First-principles data

Q: What does PBE0@PBE give for SnGeSi2O8 (No. 47) (+0.75% shear strain between [100] and [001])?
A: The theoretical lowest direct bandgap is 4.403 eV.

Task: estimate the PBE result for GeSi3O8 (No. 5) (-0.5% biaxial strain in the (001) plane).
Answer: CBM effective mass 0.62 m_0

Q: What does PBEsol give for Mn3S4 (No. 227) (remark: not the ground state)?
A: The average DOS within approximately ±0.4 eV of the Fermi level is 0.850 states/eV per atom, the degree of spin polarisation around EF is -6.94 % and the maximum site-projected spin moment is 3.838 μB.

Task: estimate the TPSS result for Pb2ZrTiO6 (lead zirconate titanate 50/50) (No. 123).
Answer: theoretical lowest direct bandgap 2.265 eV

Q: What does MACE-MPA-0 (machine-learned potential) give for Ti2GaAl (No. 123)?
A: The C44 is 112.3 GPa, the Poisson's ratio (Voigt–Reuss–Hill average) is 0.262, the longitudinal acoustic velocity (polycrystalline average) is 6.622 km/s, the transverse wave speed cT in a polycrystalline solid is 3.763 km/s and the θD from the mean sound velocity is 495.2 K.

As measured, unstrained NiO (Fm-3m) has a volume of 9.12 Å³/atom (diffraction).
Task: estimate the PBEsol result for NiO (nickel monoxide) (No. 166) (-2.4% uniaxial strain along [0001]).
Answer: atomic volume 8.7 Å^3/atom

Q: What does PBE+D3(BJ) give for KSbN2O8 (No. 148) (+1.5% biaxial strain in the (0001) plane)?
A: The theoretical VBM–CBM gap is 2.07 eV.

Q: What does LDA give for a sheet of TaS2 (on the lattice of TaSe2)?
A: The average DOS within approximately ±0.2 eV of the Fermi level is 0.795 states/eV per atom.

Task: estimate the optB88-vdW result for MnNi (No. 38) (+3% uniaxial strain along [010], other dimensions held) (remark: doubtful: the average over energy may be far from the value at the Fermi level itself, and can even change the other way).
Answer: average DOS within approximately ±0.4 eV of the Fermi level 1.256 states/eV per atom

Task: estimate the PBEsol result for CoFePd3Ni3 (P-4m2).
Answer: average DOS within approximately ±0.2 eV of the Fermi level 1.247 states/eV per atom, degree of spin polarisation around EF -74.37 % and maximum site-projected spin moment 2.977 μB

Task: estimate the PBE0@PBE result for LiBiSeTe (No. 31) (+3% uniaxial strain along [001], other dimensions held).
Answer: theoretical lowest direct bandgap 2.076 eV

Q: What does PBE give for zinc-blende cadmium(II) telluride (No. 216) (+1.6% uniaxial strain along [001], other dimensions held)?
A: The mean NN distance is 2.871 angstrom, the distance from tellurium to the closest atom in its first coordination shell is 2.871 angstrom and the longest Te bond length in the first coordination shell is 2.871 angstrom.

Task: estimate the PBE result for Sn2GeTe3 (No. 164) (-1% biaxial strain in the (11-20) plane).
Answer: average in-plane stress (tensile positive) -0.955 GPa

Task: estimate the r²SCAN result for MgCdZn2O4 (Pm) (+1.5% shear strain between [100] and [010]).
Answer: hole eff. mass (directional harmonic avg.) 0.724 m_0, E_strained − E_unstrained 0.252 meV/atom and σ_shear 0.449 GPa

Task: estimate the EAM (force field) result for CoTi (Pm-3m) (remark: without LO-TO splitting).
Answer: ω_max(Γ) 269 cm⁻¹

Q: What does PBEsol give for PdCu4Al4Sn (No. 8) (+1.5% biaxial strain in the (001) plane, other dimensions held) (remark: doubtful: the k-mesh, or the interpolation on it, may be too coarse)?
A: The average DOS within approximately ±0.2 eV of the Fermi level is 0.246 states/eV per atom.

Q: What does SCAN give for MgPbO3 (No. 161) (remark: doubtful: it includes the strain energy of another functional's geometry)?
A: The E_form is -1.81 eV atom⁻¹.

Task: estimate the PBE result for Be2InN2Cl (P-6m2) (on the lattice of Be2YN2Cl) (remark: doubtful).
Answer: hole eff. mass (directional harmonic avg.) 0.922 m_0

Task: estimate the PET-MAD-S 1.6 (machine-learned potential) result for Cs2LiScCl6 (No. 166) (+3.6% biaxial strain in the (10-10) plane).
Answer: E_strained − E_unstrained 8.395 meV/atom and average in-plane stress (tensile positive) 1.233 GPa

Task: estimate the PBE result for RuAl2 (No. 139) (remark: without LO-TO splitting).
Answer: ω_max(Γ) 436 cm⁻¹

Task: estimate the PBE result for CsRbCl2 (P-3m1).
Answer: E_form -2.00 eV atom⁻¹

Q: What does GFN1-xTB (tight binding) give for Co3NiSi4 (No. 146) (+1.2% uniaxial strain along [0001])?
A: The E_strained − E_unstrained is 0.597 meV/atom and the axial stress under uniaxial loading (tensile positive) is 1.354 GPa.

Q: What does PBE give for RuCoPtAl3 (P4mm)?
A: The E_form is -0.77 eV atom⁻¹.

In the lab, NbN (hexagonal epsilon-NbN, P63/mmc) shows a Poisson's ratio of 0.272 (ceramic, 300 K, ultrasonic interferometry), a longitudinal speed of sound of 8.77 km/s (ceramic, 300 K, ultrasonic interferometry), a transverse speed of sound of 4.91 km/s (ceramic, 300 K, ultrasonic interferometry) and a Debye temperature of 738 K (ceramic, 300 K, from elastic constants, ultrasonic interferometry).
Q: What does PBEsol give for WC-type niobium mononitride (No. 187)?
A: The C33 is 800.5 GPa, the C44 is 232.1 GPa, the Poisson's ratio (Voigt–Reuss–Hill average) is 0.230, the longitudinal acoustic velocity (polycrystalline average) is 8.816 km/s, the transverse wave speed cT in a polycrystalline solid is 5.223 km/s and the θD from the mean sound velocity is 778.2 K.

Experimentally, RhSb3 (Im-3) has a volume of 24.59 Å³/atom (diffraction).
Q: What does PET-OMat-S (machine-learned potential) give for skutterudite rhodium triantimonide?
A: The atomic volume is 25.7 Å^3/atom.

Q: What does WC give for Ti (P6/mmm) (+1% uniaxial strain along [11-20], other dimensions held)?
A: The average DOS within approximately ±0.2 eV of the Fermi level is 1.000 states/eV per atom and the Fermi velocity averaged over the Fermi surface is 2.153 10⁵ m/s.

Q: What does HSE06 give for YIn2GaO6 (No. 146)?
A: The theoretical VBM–CBM gap is 3.50 eV.

Q: What does r²SCAN give for Zn2SeTe (No. 6) (-2.25% biaxial strain in the (001) plane)?
A: The cell length a is 7.042 angstrom, the b-axis length is 4.079 angstrom, the lattice constant c is 10.33 angstrom, the volumetric mass density is 5.665 g cm⁻³, the mean NN distance is 2.479 angstrom and the distance from tellurium to the closest atom in its first coordination shell is 2.581 angstrom.

Task: estimate the HSE06 result for La2FeTiO6 (No. 225).
Answer: net spin moment 0.40 μB/atom

Task: estimate the vdW-DF2 result for AuIn4 (Ccce) (-2% biaxial strain in the (010) plane).
Answer: average DOS within approximately ±0.2 eV of the Fermi level 0.508 states/eV per atom and average in-plane stress (tensile positive) -0.784 GPa

Q: What does SevenNet-l3i5 (machine-learned potential) give for AuCu9Sn2 (No. 156)?
A: The polycrystalline shear modulus in the Voigt-Reuss-Hill approximation is 15.68 GPa, the Hill Young's modulus EH is 44.38 GPa, the C11 is 113.7 GPa, the C12 is 93.81 GPa, the C13 is 66.21 GPa and the C33 is 111.4 GPa.

Task: estimate the r²SCAN result for antiperovskite Ca3PbO (No. 221) (-1% uniaxial strain along [110]).
Answer: volumetric mass density 5.046 g cm⁻³, mean NN distance 2.611 angstrom, distance from oxygen to the closest atom in its first coordination shell 2.412 angstrom, longest O bond length in the first coordination shell 2.428 angstrom and ⟨ε⊥⟩ 0.160 %